Calculations on SiTe (C2) (+1% uniaxial strain along [100], other dimensions held) with HISS yield a theoretical lowest direct band-gap energy E_dir of 1.242 eV. With r²SCAN, we obtain for AsBaSn (P2_1/m, monoclinic) an atomic volume of 32.8 Å³ per atom. With HSE, we obtain for AsCHf2 (P6_3/mmc, hexagonal) (in the unit cell of Hf2CSb) a density of states N(E) averaged over approximately EF ± 0.2 eV of 0.490 states/eV per atom, an isotropic shear modulus μ (Hill approximation) of 51.20 GPa, an isotropic Young's modulus in the Voigt–Reuss–Hill (VRH) scheme of 132.4 GPa, a C11 of 178.5 GPa, a C12 of 98.02 GPa and a C13 of 75.78 GPa. With r²SCAN, we obtain for Cl6Mg2Pb (P-31m, trigonal) (shear strain of +3.38% between the [1-100] and [11-20] directions) an onset energy of strong light absorption (abs. coeff. 10/μm) of 4.803 eV, a reflectance at 589 nm of 10.02 %, a real part of the complex refractive index at 589 nm of 1.927, an extinction coefficient κ (λ = 589 nm) of 0.000, a real part of the complex refractive index at 193 nm of 1.707 and an extinction coefficient κ (λ = 193 nm) of 1.304. With Hartree-Fock, we obtain for AgC2N3 (Pnma, orthorhombic) a theoretical band gap Eg of 12.14 eV. Calculations on C4H12As10S8 (P-1, triclinic) (P = 2 GPa) with r2SCAN+D3(BJ) yield an atomic volume of 15.8 Å³ per atom. With MACE-MPA-0 (machine-learned potential), we obtain for N5O2Sc3Ta2 (I4/mmm, tetragonal) an atomic volume of 12.7 Å³ per atom. Calculations on Ga2In3P5 (P4/mmm, tetragonal) with GGA-PBEsol yield a volumetric mass density of 5.216 g/cm³, an average nearest-neighbor distance of 2.477 Å, a unit cell dimension a of 3.503 Å, a lattice parameter c of 16.57 Å and an average distance from the P site to its first coordination shell of 3.252 Å. With GGA-PBEsol, we obtain for Ag2GeMgSe4 (Fmm2, orthorhombic) an atomic volume of 25.3 Å³ per atom. With r²SCAN, we obtain for CaLa2Zn6 (P6/mmm, hexagonal) (uniaxial strain ε = +0.75% along [0001]) an atomic volume of 22.5 Å³ per atom. With AM05, we obtain for Ag2CdS2Se2Si (C2, monoclinic) (under biaxial strain of +0.8% in the (001) plane) a theoretical band gap Eg of 0.63 eV. Calculations on Bi2Ca5O2 (P4/mmm, tetragonal) (under biaxial strain of +3.6% in the (001) plane) with r²SCAN yield a theoretical band gap Eg of 1.26 eV. Calculations on WAs4 (C2/c) with GGA-PBEsol yield a density of states N(E) averaged over approximately EF ± 0.2 eV of 0.264 states/eV per atom, an isotropic shear modulus μ (Hill approximation) of 60.30 GPa, an isotropic Young's modulus in the Voigt–Reuss–Hill (VRH) scheme of 152.4 GPa, a Poisson's ratio (Voigt–Reuss–Hill average) of 0.264, a longitudinal acoustic velocity (polycrystalline average) of 4.773 km/s and a polycrystalline shear wave velocity of 2.704 km/s. With SevenNet-l3i5 (machine-learned potential), we obtain for LaO6PtSb (P312, trigonal) (remark: without LO-TO splitting) an ω_max(Γ) of 642 cm⁻¹. With GGA-PBEsol, we obtain for Cd2S2SeZn (I4mm, tetragonal) a formation enthalpy of -0.46 eV atom⁻¹. With r²SCAN, we obtain for AuNaO2 (Cmcm, orthorhombic) (uniaxial strain ε = +2% along [010]) a CBM effective mass of 0.76 m0. Calculations on Al3Cu3Ru (R3m, rhombohedral) ([11-20] axis strained by +2%, remaining dimensions unchanged) with HISS yield a theoretical band gap Eg of 0.00 eV. With r²SCAN, we obtain for BaPdRhGe2 (F222) (I-4m2 order) a theoretical band gap Eg of 0.00 eV. With BLYP, we obtain for BGeSi2 (C2/m, monoclinic) (remark: doubtful: a label or description may not fit the structure that was computed) an atomic volume of 19.9 Å³ per atom. With r²SCAN, we obtain for CaIn2Ir (Cmcm, orthorhombic) a formation enthalpy of -0.56 eV atom⁻¹. With r²SCAN, we obtain for NiSbSn (R-3m, rhombohedral) (biaxially strained by -1.5% in the (0001) plane, cell otherwise fixed) an average nearest-neighbor distance of 2.662 Å, a minimum first-shell coordination distance d_min of Sn of 2.646 Å and a largest Sn–ligand distance in the first coordination shell of 3.103 Å. Calculations on Ti2MnAu9 (P4/mmm) with DFT-LDA yield a density of states N(E) averaged over approximately EF ± 0.4 eV of 1.089 states/eV per atom, a spin polarization near the Fermi level of 8.95 % and a maximum site-projected spin moment of 4.214 Bohr magnetons. Calculations on CNiO3 (R-3c, rhombohedral) with GGA-PBEsol (remark: not the ground state) yield a total magnetic moment per atom of 0.40 μ_B/atom. Calculations on NiPd (Cmcm, orthorhombic) (ferromagnetic order) with LAK yield a density of states N(E) averaged over approximately EF ± 0.4 eV of 1.044 states/eV per atom, a spin polarization near the Fermi level of -74.76 % and a maximum site-projected spin moment of 0.939 Bohr magnetons. Calculations on Cd3HgTe8Zn4 (R3m, rhombohedral) with HSE yield an atomic volume of 32.1 Å³ per atom. With HSE, we obtain for CaZn2O3 (Pmmn) a theoretical band gap Eg of 3.42 eV. Calculations on CdHfF6 (P3) with SevenNet-l3i5 (machine-learned potential) yield a K0 of 14 GPa. With MVS, we obtain for beta-BMo (Cmcm, orthorhombic) (uniaxial strain ε = -1.6% along [010]) (remark: doubtful: the k-mesh, or the interpolation on it, may be too coarse) a density of states N(E) averaged over approximately EF ± 0.2 eV of 0.433 states/eV per atom and a Fermi-surface average of vF of 5.897 10⁵ m/s. Measurements on unstrained Se2Ta (P63/mmc) find a volume of 21.58 Å³/atom (diffraction). With rVV10, we obtain for 6R-Se2Ta (under biaxial strain of +0.5% in the (0001) plane) an atomic volume of 22.9 Å³ per atom. Calculations on Hf3ZrO8 (Cmmm) with r²SCAN yield an atomic volume of 10.8 Å³ per atom. Calculations on Ag2AlSbSe4 (Ama2, orthorhombic) with WC (remark: doubtful: it includes the strain energy of another functional's geometry) yield a formation enthalpy of -0.20 eV atom⁻¹. Calculations on C2In4SeSn (P-6m2, hexagonal) with TM yield an atomic volume of 18.6 Å³ per atom.